Computed values

Task: estimate the rev-vdW-DF2 result for Cl1 Ge2 H6 I1 (space group Cm).
Answer: ΔEf -0.09 eV/atom

Task: estimate the r2SCAN+U result for vanadium(II) oxide (space group Pmmn).
Answer: volumetric mass density 5.55 g/cc and E_compound − E_competing phases -13 meV/atom
Measurements on VO (rock-salt, Fm-3m) find a density of 5.6 g/cm³ (stoichiometric VO1.00 with many lattice vacancies, pycnometry).

Task: estimate the r2SCAN+U result for ferric niobate (space group C2/m).
Answer: cell volume per atom 12.8 Å^3/atom
In the lab, it shows a volume of 12.11 Å³/atom (diffraction).

Task: estimate the PBE result for Ti5Ge2C3 (space group R-3m).
Answer: cell volume per atom 12.8 Å^3/atom

Task: estimate the r2SCAN+rVV10 result for Ce3Au3Sb4 (space group I-43d).
Answer: maximum local moment m_max 1.01 μB

Q: What does HSE06 give for Fe1 P2 S2 (space group P2₁/c)?
A: The calculated lowest direct bandgap is 2.07 eV.

Task: estimate the r²SCAN result for Hf5 Se9 Sn2 Te3 (space group Pm).
Answer: volumetric mass density 6.48 g/cc, E_compound − E_competing phases 51 meV/atom and cohesive energy 4.76 eV/atom

Task: estimate the r²SCAN result for Mn1 O6 Rh1 Sr2 (space group Cmc2₁).
Answer: ΔEf -2.21 eV/atom

Q: What does DD-r2SCANH give for F1 Na4 O4 V1 (space group P2₁)?
A: The difference between the lowest direct and fundamental band gaps (E_dir − Eg) in DD-r2SCANH is 0.09 eV.

Q: What does r²SCAN give for AgFe3Se5 (space group P1)?
A: The maximum local moment m_max is 3.45 μB, the μ0M is 0.00 T and the magnetic energy difference ΔE = E_other − EFM (lowest-energy other order) is -462 meV per magnetic atom.

Q: What does r2SCANh give for Ba2 O7 S2 (space group P2₁/m)?
A: The calculated bandgap is 6.32 eV.

Task: estimate the PBE result for B1 Co1 Fe1 (space group Fmmm).
Answer: cell volume per atom 8.8 Å^3/atom

Q: What does r²SCAN give for Mn1 Ni2 Sb2 V1 (space group P4̄m2)?
A: The cell volume per atom is 16.9 Å^3/atom.

Task: estimate the PBE result for O1 Ti6 (space group C2/m).
Answer: volumetric mass density 4.68 g/cc, cohesive energy 5.73 eV/atom and density of states at the Fermi level 1.03 per eV per atom

Q: What does PBE give for Cl5 Cr1 Cu2 (space group Cm)?
A: The maximum local moment m_max is 2.81 μB, the μ0M is 0.20 T and the magnetic energy difference ΔE = E_other − EFM (lowest-energy other order) is 2 meV per magnetic atom.

Q: What does r2SCAN+rVV10 give for Bi3 Br2 O4 (space group Cmmm)?
A: The volumetric mass density is 8.54 g/cc, the E_compound − E_competing phases is 68 meV/atom and the cohesive energy is 3.63 eV/atom.